Calculated properties

| Compound | Space group | System | Functional | Remark | Result | measured |
|---|---|---|---|---|---|---|
| monoclinic tungstic oxide | P2₁/c | neutral vacant oxygen site (site 1 of 6), supercell of 32 atoms | PBE | - | computed max. energy gap near E_F 0.998 eV; computed occupied-unoccupied gap 0.000 eV | undoped WO3 (P21/c): band gap = 2.6 eV |
| Ca3Ag3AsP2 | P3 | neutral P vacancy (next to 3 Ag and 6 Ca), 27-atom cell | PBE | doubtful | net magnetic moment of the simulation cell (spin only) 0.481 μB; highest spin moment of any atom 0.020 μB | - |
| rock-salt KCl | Fm-3m | (001) surface, 18.7 Å film | PBE+D3(BJ) | - | valence band maximum below the vacuum level 6.23 eV | KCl (Fm-3m): ionisation energy = 8.6 eV (slow-electron absorption) |
| Mo1 S2 Se2 W1 | P6̄m2 | iron substitutional on molybdenum, 1 out of 4 | PBE | - | net magnetic moment of the simulation cell (spin only) 2.063 μB; highest spin moment of any atom 2.024 μB | - |
| NaCl-type strontium monosulfide | - | (110) slab, 12.7 Å thick film | revPBE+D3(BJ) | - | CBM depth below vacuum 1.81 eV | - |
| C1 N2 Ta3 | Amm2 | (010) slab, 9.2 Å thick film | PBE | - | DOS within ~0.2 eV of E_F 0.478 states/eV per atom | - |
| Se5 Te1 | P1 | neutral tellurium on the selenium site (site 2 of 6), supercell of 36 atoms | PBE+D3(BJ) | - | mean outward displacement of first-shell atoms from the defect site 0.106 Å; largest host-atom relaxation distance 0.118 Å | - |
| Hf1 N6 Nb2 Ta2 Zr1 | Cm | - | MACE-MPA-0 (machine-learned potential) | - | volume per atom 11.1 Å³ per atom | - |
| palladium tantalum sulfide PdTa₂S₆ | - | two-dimensional structure | LDA | - | workfunction 5.66 eV | - |
| iron nickel oxide Fe₂NiO₃ | I4/mmm | (001) slab, 13.0 Å thick film | PBE | - | workfunction 3.93 eV | - |
| cadmium lead selenide CdPbSe₂ | P4/mmm | - | LDA | - | DOS within ~0.4 eV of E_F 0.177 states/eV per atom | - |
| Co3 Ge2 Hf2 Si1 Ti1 | Pm | - | RPBE | doubtful | total magnetic moment per atom 0.08 Bohr magnetons per atom | - |
| SiO2 | I41/amd | (100) surface, 5.3 Å film | HSE06@PBE | - | computed min. direct gap 6.147 eV | bulk SiO2 (P42/mnm): optical gap = 8.75 eV (single crystal, 290 K, optical absorption threshold) |
| alpha-cristobalite GeO2 | P41212 | (100) surface, 5.0 Å film | PBEsol | - | average nearest-neighbour interatomic distance 1.762 Å; slab thickness between the outermost nuclei 2.227 Å; shortest interatomic distance 1.748 Å | - |
| ordered Ge₀.₅Si₂.₅N₄ | R3̄m | - | PBE0@PBE | - | computed max. energy gap near E_F 4.333 eV; computed occupied-unoccupied gap 4.333 eV | - |
| Bi1 Sb1 Te3 | R3m | two-dimensional structure, 3-layer | PBE+D3(BJ) | doubtful | valence band maximum below the vacuum level 4.80 eV | - |
| hafnium zirconium tin sulfide HfZrSn₂S₈ | Pm | two-dimensional structure, 2-layer | optB88-vdW | - | valence band maximum below the vacuum level 6.84 eV | - |
| MgCdS2 | P3m1 | Te substituting for S (next to 1 Cd and 3 Mg), 1 in 18 | vdW-DF2 | doubtful: it includes the strain energy of another functional's geometry | substitution energy 1.64 eV | - |
| ordered W₀.₅Mo₀.₅S₂ | P6̄m2 | neutral molybdenum self-interstitial, supercell of 24 atoms | rVV10 | doubtful: the moment doesn't fit the electron count, so bands are partly filled on this k-mesh | computed occupied-unoccupied gap 0.000 eV | - |
| wurtzite mercury(II) telluride | - | - | PBEsol | - | lattice constant a 4.597 Å; unit-cell parameter c 7.543 Å; density 7.895 g/cm³; average nearest-neighbour interatomic distance 2.818 Å; shortest interatomic distance 2.818 Å | HgTe (F-43m): density = 8.17 g/cm³ |
| tantalum niobium carbide TaNbC | P3m1 | (112̄0) slab, 6.3 Å thick film | PBE | - | DOS within ~0.2 eV of E_F 0.944 states/eV per atom | - |
| rock-salt calcium monotelluride | Fm3̄m | (110) slab, 20.0 Å thick film | PET-MAD-S 1.6 (machine-learned potential) | - | surface energy σ 0.70 J m⁻² | - |
| intermetallic CrSn₂ | P6₂22 | (0001) slab, 7.4 Å thick film | PBEsol | - | workfunction 4.20 eV | - |
| SnPb2GeSi8 | Cm | - | MACE-MPA-0 (machine-learned potential) | - | compression modulus 65 GPa | - |